Calculations on GdOsB2 (Pnma) with DFT-r2SCAN yield a heat of formation of -0.6 eV/atom. With r2SCAN+rVV10, we obtain for tetragonal AuBr6CuRb2 (#139) a heat of formation of -1.0 eV/atom. With DFT-HSE06, we obtain for BaCaSn (Pnma) a calculated smallest direct gap of 0.68 eV. With DFT-HSE06, we obtain for tetragonal BiNdOSe2 (#129) (remark: 4f levels left out) a calculated band gap Eg of 1.0 eV. Calculations on tetragonal AuC4Rb3 (#139) with DD-r2SCANH with spin-orbit coupling yield a difference between the lowest direct and fundamental band gaps (E_dir − Eg) in DD-r2SCANH of 0.19 eV. Calculations on tetragonal F7RbTl2 (#139) with DFT-r2SCAN yield a heat of formation of -2.2 eV/atom. With DFT-HSE06, we obtain for orthorhombic BiBrO2Sr (#63) a calculated smallest direct gap of 4.54 eV. With r2SCAN+rVV10, we obtain for hexagonal ClGd2Mn2 (#194) a largest atom-resolved magnetic moment of 7.21 μB, a μ0M of 0.00 T and a Fermi-level spin polarization magnitude of 0.0 %. Calculations on monoclinic Bi3ClO4 (#15) with DFT-PBE yield a cell volume per atom of 20 Å3/atom. Experimentally, Bi3ClO4 (C2/c) has a volume of 18.66 Å³/atom (293 K, diffraction). Calculations on TlCoF4 (P4/mmm) with r2SCAN+U yield a total magnetic moment per atom of 0.0 μ_B/atom. With DFT-PBE, we obtain for tetragonal La2O6S (#121) a total magnetic moment per atom of 0.0 μ_B/atom. Calculations on CsAgS3 (C2/c) with r2SCAN+rVV10 yield an elastic shear modulus of 9 GPa and a Young's modulus E of 23 GPa.